Simulation summary

| compound | symmetry | case | expt. | theory | remark | result |
|---|---|---|---|---|---|---|
| tantalum silicide Ta2Si | I4/mcm | - | resistivity = 124 μΩ cm (293 K) | PBEsol | - | basal-plane ρe-ph at 300 K 45.37 μΩ·cm; e-ph resistivity at 300 K (I ∥ c) 27.50 μΩ·cm; electron-phonon coupling constant λ 0.371; electronic mean free path at T = 300 K 5.264 nm |
| body-centered cubic Ba | - | -2.4% strain applied along the [111] axis | - | PBEsol | - | resistivity–mean free path product in the basal plane 21.83 10⁻¹⁶ Ω m²; bulk resistivity × MFP, c direction 22.13 10⁻¹⁶ Ω m²; ΔE vs. the undeformed cell 2.703 meV/atom; uniaxial normal stress (compression negative) -0.624 GPa |
| Pd2AgSn intermetallic | P-6m2 | - | - | PBEsol | - | bulk resistivity × MFP, c direction 15.85 10⁻¹⁶ Ω m² |
| Ga2BAs2Sb | I-4m2 | - | - | optB88-vdW | - | lowest zone-center optical phonon frequency (negative if imaginary) 60.47 cm^-1 |
| GeSi3 | P-4m2 | - | - | HSE06 | - | calculated Eg 0.94 eV |
| face-centered cubic Pd | - | - | volume = 14.71 Å³/atom (diffraction) | r2SCAN | - | average volume per atom 14.9 Å^3/atom |
| AlB2-type TiB2 | P6/mmm | +1% biaxial strain in the (0001) plane | - | PBEsol | doubtful | ħω_p,ab 3.438 eV |
| LaRu2Si2 | I4/mmm | - | - | PBEsol | - | DOS near EF (about ±0.2 eV) 0.440 states/eV per atom; VRH shear modulus G 77.92 GPa; modulus of elasticity (Hill average) 196.6 GPa; elastic stiffness constant C11 254.4 GPa; elastic stiffness constant C12 130.1 GPa; elastic stiffness constant C13 79.79 GPa |